First-principles data

We ran DFT-HSE06 on the (0001) face of Rh (rhodium) [R-3m, no. 166] (6.5 Å thin film) and found that its calculated band gap is 0.0 eV. In experiments on bulk Rh (Fm-3m), the band gap is 0 eV (a metal, no gap). We ran DFT-PBEsol on CoNb2Si2(0 0 1) surface [C2/m, no. 12] (15.9 Å thin film) and found that its work function is 4.0 eV. We ran DFT-r2SCAN on a neutral F vacancy (V_F) in CuSrLiF6 [P312, no. 149] (27-site supercell, all Δμ = 0 relative to the elemental phases) and found that its defect formation energy is 2.4 eV. We ran PBEsol+DMFT on Pd4Hf3 [R-3, no. 148] and found that its largest lasting moment of a d shell in the paramagnet is 0.019 μB and its largest instantaneous moment of a d shell is 0.823 μB. We ran DFT-PBEsol on Ru2ZrSi2(1 0 0) surface [I4/mmm, no. 139] (6.1 Å thin film) and found that its work function is 4.7 eV. We ran vdW-DF2 on a Be dopant on a Pb site (Be_Pb) in alpha-lead dioxide [Pbcn, no. 60] (1 in every 8 substituted) and found that its net spin moment of the cell is 0.002 μB and its largest spin moment on one atom is 0.003 μB. We ran DFT-HSE06 on a slab cut parallel to the (100) plane of ZrBaN2 (thickness ≈ 10 Å) and found that its calculated band gap is 2.0 eV. We ran DFT-r2SCAN on LaCa3Ge2(1 1 0) surface [Pmc2_1, no. 26] (12.7 Å thin film) and found that its work function is 3.3 eV. We ran DFT-r2SCAN on Mo4W2Nb(1 0 0) surface [I4mm, no. 107] (6.3 Å thin film) (remark: doubtful: the cells may differ in a second way, such as a distortion that only some of them made, so their differences needn't come from the stated change) and found that its work function is 3.9 eV. When a Cd dopant on an Ag site (Cd_Ag) in AgAu2 [Fddd, no. 70] (1 in every 8 substituted) is calculated with DFT-HSE06, the density of states within about 0.4 eV of the Fermi level is 0.246 states/eV per atom. We ran DFT-PBEsol on Pd3CoSe6 [R-3, no. 148] and found that its density of states within about 0.4 eV of the Fermi level is 0.558 states/eV per atom. When Mo2V9(1 1 0) surface [C2/m, no. 12] (11.9 Å thin film) is calculated with r2SCAN+SOC (remark: doubtful: it includes the strain energy of another functional's geometry), the surface energy is 3.0 J/m². When Nb2CSb [R-3m, no. 166] is calculated with optB88-vdW, the density of states within about 0.4 eV of the Fermi level is 0.650 states/eV per atom. When a N dopant on an O site (N_O) (site 3 of 5) in TiLu2SiO7 [Cm, no. 8] (1 in every 21 substituted) is calculated with SevenNet-l3i5+D3(BJ) (machine-learned potential), the substitution energy is 5.1 eV. We ran DFT-HSE06 on KNOF2(1 0 0) surface [Pnma, no. 62] (6.9 Å thin film) and found that its electron affinity is 2.5 eV. When NiPd2(0 0 1) surface [I4/mmm, no. 139] (21.8 Å thin film) is calculated with DFT-r2SCAN, the net moment is 0.5 μB per atom. When NiAs-type zirconium monotelluride is calculated with PET-OMat-S (machine-learned potential), the shear modulus (Hill average) is 60.82 GPa, the Young's modulus (Hill average) is 150.9 GPa, the elastic constant C11 is 145.8 GPa, the elastic constant C12 is 42.61 GPa, the elastic constant C13 is 87.11 GPa and the elastic constant C33 is 177.1 GPa. When SnAu3Mg2Sr3(0 1 0) surface [Amm2, no. 38] (13.5 Å thin film) is calculated with DFT-HSE06 (remark: doubtful: it includes the strain energy of another functional's geometry), the surface energy is 0.8 J/m². We ran DFT-HSE06 on Co5Ru7 [P3m1, no. 156] (remark: not the ground state) and found that its density of states within about 0.4 eV of the Fermi level is 0.523 states/eV per atom, its spin polarisation near the Fermi level is 4.81 % and its largest spin moment on one atom is 2.281 μB. We ran DFT-PBEsol on Ru2WTa3 [P4/mmm, no. 123] and found that its density of states within about 0.4 eV of the Fermi level is 0.741 states/eV per atom. We ran rVV10 on a 2D form of Sn3TaS4Se4 [Pm, no. 6] (3 monolayers) and found that its cleavage energy is 0.4 J/m². When Ga substituting for Ge in LaCu3Ge2 [P63/mmc] (1 in 12) is calculated with MS1 (remark: doubtful: it includes the strain energy of another functional's geometry), the substitution energy is 0.1 eV. We ran r2SCAN+SOC on a neutral In vacancy (V_In) (site 1 of 3) in Al2In3N3As2 [Cm, no. 8] (30-site supercell, all Δμ = 0 relative to the elemental phases) and found that its defect formation energy is 2.0 eV. When an Au dopant on a Pt site (Au_Pt) (site 1 of 2) in D022 Pt3V [I4/mmm, no. 139] (1 in every 24 substituted) is calculated with DFT-HSE06, the density of states within about 0.4 eV of the Fermi level is 0.533 states/eV per atom, the spin polarisation near the Fermi level is 32.63 %, the net spin moment of the cell is 10.59 μB and the largest spin moment on one atom is 1.895 μB. We ran r2SCAN+SOC on PtIr5Sc6(0 1 0) surface [Cmmm, no. 65] (6.6 Å thin film) and found that its work function is 4.2 eV. When the (010) surface of Cd4ZnS4Te [Imm2] (8.3 Å film) is calculated with DFT-HSE06, the calculated band gap is 1.7 eV. When AgHf3 [Pm-3n, no. 223] is calculated with r2SCAN+SOC (remark: doubtful: it includes the strain energy of another functional's geometry), the energy of formation is 0.1 eV per atom. We ran N12 on Ru5Hf4Y(1 0 1) surface [P4/mmm, no. 123] (12.7 Å thin film) (remark: doubtful: it includes the strain energy of another functional's geometry) and found that its surface energy is 2.7 J/m². We ran DFT-r2SCAN on ordered Ta0.25Nb0.75Ni [I4mm, no. 107] and found that its bulk modulus is 210 GPa. When Mo2WTaP4 [P3m1, no. 156] is calculated with DFT-PBEsol, the elastic constant C33 is 496.1 GPa, the elastic constant C44 is 195.8 GPa, the Poisson's ratio (Hill average) is 0.249, the longitudinal speed of sound in a polycrystal is 6.607 km/s, the transverse speed of sound in a polycrystal is 3.818 km/s and the elastic Debye temperature is 517.7 K. We ran PBEsol+D3(BJ) on the (010) surface of CdZn2S3 [Cc] (11.7 Å film) and found that its calculated smallest direct gap is 1.915 eV. When Au2Nb(0 0 1) surface [Cmcm, no. 63] (9.6 Å thin film) is calculated with DFT (LDA) (remark: doubtful: the cells may differ in a second way, such as a distortion that only some of them made, so their differences needn't come from the stated change), the density of states within about 0.2 eV of the Fermi level is 0.506 states/eV per atom.